First-principles data

Compound & Symmetry & System & Method & Remark & Formation energy [eV/atom] & expt. \\
\hline
Cu$_{2}$TaNbO$_{6}$ & R32 & superlattice, 2/2 stacking & MACE-MPA-0 (machine-learned potential) & - & -2.0 & - \\
PtAg$_{4}$ & R$\bar{3}$m & - & LAK & doubtful: it includes the strain energy of another functional's geometry & 0.1 & - \\
Y$_{2}$HfTiC$_{8}$ & Pmmm & superlattice, 1/1 stacking & PBE & doubtful: it includes the strain energy of another functional's geometry & 0.2 & - \\
cubic barium stannate & - & - & PBEsol & - & -2.3 & - \\
SrPtAl & P$\bar{6}$m2 & - & r2SCAN & doubtful: it includes the strain energy of another functional's geometry & -0.9 & - \\
TiVO$_{4}$ & Pnc2 & - & r2SCAN & - & -3.0 & - \\
CuNiMnIn & P4/nmm & superlattice, 1/1 stacking & LDA & doubtful: it includes the strain energy of another functional's geometry & 0.1 & - \\
ordered RuGe$_{0.5}$Si$_{0.5}$ & P2$_{1}$ & - & MACE-MPA-0 (machine-learned potential) & - & -0.5 & - \\
Y$_{6}$AlGaC$_{2}$ & Fm$\bar{3}$m & superlattice, 1/1 stacking & SevenNet-l3i5 (machine-learned potential) & - & -0.5 & - \\
LaScTaNbO$_{8}$ & Cm & superlattice, 2/2 stacking & r2SCAN+D3(BJ)-ATM & doubtful: it includes the strain energy of another functional's geometry & -3.4 & - \\
Ba2ZrSnO6 & P4/mmm & - & MACE-MPA-0 (machine-learned potential) & - & -2.9 & - \\
MoGeSi & I4mm & - & TPSS & doubtful: it includes the strain energy of another functional's geometry & -0.4 & - \\
TiTa2VC2 & Pm & - & r2SCAN & - & -0.7 & - \\
MnP-type PtGe & Pnma & - & MS2 & doubtful: it includes the strain energy of another functional's geometry & -0.5 & formation enthalpy = -90.79 kJ/mol (direct synthesis calorimetry) \\
KNaLi2Cl2I2 & R3m & 1 + 1 superlattice & PBE & - & -1.6 & - \\
KTlPb$_{2}$I$_{6}$ & C2/m & superlattice, 2/2 stacking & MACE-MPA-0 (machine-learned potential) & - & -1.0 & - \\
NbMoSe$_{2}$S$_{2}$ & P$\bar{6}$m2 & superlattice, 2/2 stacking & LDA & doubtful: it includes the strain energy of another functional's geometry & -1.0 & - \\
TiMoSiGe & P$\bar{6}$m2 & superlattice, 2/2 stacking & LDA & doubtful: it includes the strain energy of another functional's geometry & -0.4 & - \\
ordered FeSe$_{0.5}$Te$_{0.5}$ & P$\bar{6}$m2 & - & PET-OMat-S (machine-learned potential) & - & 0.1 & - \\
Fe$_{2}$CuPtNi$_{4}$ & P2/m & superlattice, 1/1 stacking & LAK & doubtful: it includes the strain energy of another functional's geometry & 0.0 & - \\
CrFeCN & P3m1 & superlattice, 2/2 stacking & PET-OMat-S (machine-learned potential) & - & 0.0 & - \\
ordered Mg$_{0.5}$Zn$_{0.5}$Te & P$\bar{4}$m2 & - & PBE & - & -0.7 & - \\
ZrNbCN & R3m & - & PBE & doubtful: it includes the strain energy of another functional's geometry & -1.1 & - \\
ZnCdC2O6 & R-3 & 1 + 1 superlattice & PBE+D3(BJ) & doubtful: it includes the strain energy of another functional's geometry & -1.4 & - \\
Ga$_{4}$P$_{2}$SbAs & Cm & superlattice, 1/1 stacking & PBE & doubtful: it includes the strain energy of another functional's geometry & -0.3 & - \\
Al$_{3}$AsSb$_{2}$ & P3m1 & - & PBE+D3 & - & -0.3 & - \\
In$_{2}$SbBi & R3m & - & PBEsol & - & 0.0 & - \\
KNaTaNbO$_{6}$ & R3 & superlattice, 1/1 stacking & PBE & - & -2.6 & - \\
CdHgS2 & Pmn21 & - & PBE & doubtful: it includes the strain energy of another functional's geometry & -0.4 & - \\
ScGaAlBP$_{4}$ & Pm & superlattice, 1/1 stacking & RPBE & - & -0.4 & - \\
PdPtBiSn & P3m1 & superlattice, 1/1 stacking & PBEsol & - & -0.4 & - \\
YInCl2 & - & sheet & PBE+D3(BJ) & - & -1.2 & - \\